DFT results

When LiNbO3 (R-3) is measured, the highest zone-centre phonon is 738 cm⁻¹ (powder, Raman scattering). With r2SCAN, we obtain for ferroelectric LiNbO3 (R3c) (remark: without LO-TO splitting) a maximum zone-center phonon frequency (no LO-TO splitting) of 889 cm-1.
Calculations on tetragonal Li₂MgGeO₄ (P4₁22) with r2SCAN (remark: without LO-TO splitting) yield a maximum zone-center phonon frequency (no LO-TO splitting) of 707 cm-1.